Simulation summary

1. Zn6TcO8 (zinc technetium oxide) [No. 225]: DFT (r2SCAN) volume 10.5 Å³ per atom
2. TcAs4 (technetium arsenide) [No. 15], (11-1) face: DFT (r2SCAN) (remark: may be polar) surface energy 0.95 J/m²
3. ZrV2O5 (zirconium vanadium oxide) [No. 9]: r²SCAN+U energy of formation -2.94 eV per atom
4. Ca2BiCl (calcium bismuth chloride) [No. 194]: DFT (r2SCAN) volume 31.1 Å³ per atom
5. CuAuO4Se [No. 2]: r²SCAN+rVV10 volume 14.0 Å³ per atom
6. BiInTe2 [R-3m]: rev-vdW-DF2 energy of formation -0.25 eV per atom
7. V2MoSe6 (vanadium molybdenum selenide) [No. 156]: r²SCAN+rVV10 (remark: the magnetic order is undecided) largest atomic moment 1.04 μB, magnetisation 0.00 T, lead of parallel spins over the best other order 0.0 meV per magnetic atom
8. MoSbS4 [No. 2], element: Sb: r²SCAN+rVV10 range of the isomer shifts of ¹²¹Sb's sites 0.00 mm/s, quadrupole coupling of ¹²¹Sb 1.70 mm/s
9. Zn3GaN3 (zinc gallium nitride) [No. 160]: hybrid DFT (HSE06) computed least direct gap 0.95 eV
10. anti-bixbyite Be3N2: diffusion Monte Carlo on cohesion (with LDA's fixed nodes, against r²SCAN) correction by diffusion Monte Carlo to the cohesive energy -0.22 eV per atom
11. Sm-Co-Be compound SmCo2Be2 [No. 139], (103) face: DFT (r2SCAN) work function 3.84 eV
12. Ho2CuO4 (holmium copper oxide) [No. 64]: DFT (r2SCAN) volume 12.3 Å³ per atom
13. Pt3C (platinum carbide) [No. 166]: DFT (r2SCAN) density 18.69 g/cm³, energy above competing phases 174 meV/atom, cohesive energy 5.99 eV/atom, states at Fermi level 0.48 per eV per atom
14. Zr4MnRuO (zirconium manganese ruthenium oxide) [No. 216]: DFT (r2SCAN) density 7.51 g/cm³, energy above competing phases 47 meV/atom, cohesive energy 6.07 eV/atom, states at Fermi level 0.63 per eV per atom
15. In3Nb3W3N8 (indium niobium tungsten nitride) [No. 143], without spin polarization: DFT (r2SCAN) density 9.43 g/cm³, cohesive energy 5.88 eV/atom, states at Fermi level 0.342 per eV per atom
16. Pb7Ti3O20 (lead titanium oxide) [No. 65]: r²SCAN+U+rVV10 computed band gap 0.00 eV
17. BaCo4Pt2 [P-3]: DFT (r2SCAN) energy of formation -0.33 eV per atom
18. S4O12 [No. 114], scheme: MBD, parts: molecules: HSE06+MBD (on r²SCAN+D4's structures) lattice energy in HSE06+MBD 73.8 kJ/mol
19. La4O5 (lanthanum oxide) [No. 164]: DFT (r2SCAN) volume 18.4 Å³ per atom
20. Mn2MoO4 (manganese molybdenum oxide) [No. 227]: r²SCAN+U energy of formation -1.89 eV per atom
21. La2MgMn2P2N2 [I4/mmm]: DFT (r2SCAN) largest atomic moment 3.75 μB, magnetisation 0.00 T, size of the spin polarisation at Fermi level 0.00 %, lead of parallel spins over the best other order -500 meV per magnetic atom
22. RuSb (ruthenium antimonide) [No. 62], without spin polarization: r²SCAN+rVV10 volume 18.3 Å³ per atom [observed: RuSb (Pnma): volume 18.15 Å³/atom (diffraction)]
23. Ba4CuN3 (barium copper nitride) [No. 10]: DFT (r2SCAN) volume 27.1 Å³ per atom
24. MgVO2 (magnesium vanadium oxide) [No. 227]: a test of r²SCAN+U's magnetic order (no splitting calculated) (remark: not an altermagnet) mean altermagnetic splitting in HSE06 0.000 eV